DFT results

When BiMgK (P4/nmm) is calculated with HSE, the calculated bandgap is 1.00 eV. In the lab, it shows a band gap of 0.02 eV (single crystal, 5.2 K, scanning tunnelling spectroscopy).

We ran HSE on CaAl2Si2-type Mg2BaAs2 and found that its calculated bandgap is 1.67 eV.

When As2O5 (P2_12_12_1) is calculated with HSE, the calculated bandgap is 3.94 eV.

When CaHAsO4 (P1) is calculated with HSE, the calculated bandgap is 5.92 eV.

We ran r²SCAN on LaC (I4/mmm) and found that its calculated bandgap is 0.00 eV.

When AlYSi (Cmcm) is calculated with optB86b-vdW, the calculated bandgap is 0.00 eV.

We ran r²SCAN on WAg2O4 (P31m) and found that its calculated bandgap is 1.68 eV. In the lab, WAg2O4 (β) shows an optical gap of 2.93 eV (powder, UV-vis diffuse reflectance).

When PtFeLa2O6 (C2/m) is calculated with HSE, the calculated bandgap is 1.05 eV.

We ran HSE on RhSeCl (C2/m) and found that its calculated bandgap is 1.95 eV. In the lab, RhSeCl (P63mc) shows a band gap of 1.4 eV (powder, 295 K, transmission EELS onset).

When Sr3As10P4 (P2_1/c) (start: r²SCAN) is calculated with GW (G0W0 from r2SCAN), the calculated bandgap is 2.04 eV.

When Cd6Ti6O20Te (P1) is calculated with HSE, the calculated bandgap is 3.75 eV.

When TlC2O2 (C2/m) is calculated with r2SCAN+rVV10, the calculated bandgap is 2.33 eV.

We ran HSE on CaTiN2 (Pmmn) and found that its calculated bandgap is 1.80 eV.

When chalcopyrite MgSiAs2 (I-42d) is calculated with GW (G0W0 from r2SCAN), the calculated bandgap is 2.09 eV. In experiments on it, the optical gap is 1.83 eV (at an unstated temperature).

When LiCdBS3 (Cc) is calculated with HSE, the calculated bandgap is 3.86 eV.

When CsKHfCl6 (P63mc) is calculated with HSE, the calculated bandgap is 5.53 eV.

When Sn2K2O3 (Pmmn) is calculated with HSE, the calculated bandgap is 1.85 eV.

When Pd2Bi2O7 (Fd-3m) is calculated with r²SCAN, the calculated bandgap is 0.66 eV.

When Rb2PtH2I2 (Pmm2) is calculated with HSE, the calculated bandgap is 3.06 eV.

We ran LDA on Ca3Mg3PdAl2 (P-62m) and found that its calculated bandgap is 0.00 eV.

We ran GW (G0W0 from r2SCAN) on Ga2TeSe2 (I4_1md) and found that its calculated bandgap is 3.01 eV.

When Na2MgC2O6 (P-3) is calculated with r²SCAN, the calculated bandgap is 5.27 eV.

When PbS2C2N2 (C2/m) is calculated with r2SCAN+rVV10, the calculated bandgap is 2.38 eV.

We ran HSE on Ga3CuP2S2 (P-4m2) and found that its calculated bandgap is 1.92 eV.

We ran HSE on RbCa(CO3)F (P-6m2) and found that its calculated bandgap is 6.15 eV.

When CdY2S4 thiospinel is calculated with DD-r2SCANH with spin-orbit coupling, the calculated bandgap is 2.63 eV.

When LiScTe2 (P3m1) is calculated with HSE, the calculated bandgap is 1.53 eV.

When SbI3Br2Cl6 (P-1) is calculated with HSE, the calculated bandgap is 2.09 eV.

We ran HSE on RuTeSe (P2_13) and found that its calculated bandgap is 1.20 eV.

We ran HSE06+D3 on wurtzite CdS and found that its calculated bandgap is 2.28 eV. In the lab, it shows a band gap of 2.42 eV.

We ran HSE on YSBr (Pnma) and found that its calculated bandgap is 3.92 eV.

When HfRuP (Pnma) is calculated with r²SCAN, the calculated bandgap is 0.00 eV. As measured, HfRuP (P-62m) has a band gap of 0 eV (a metal, no gap).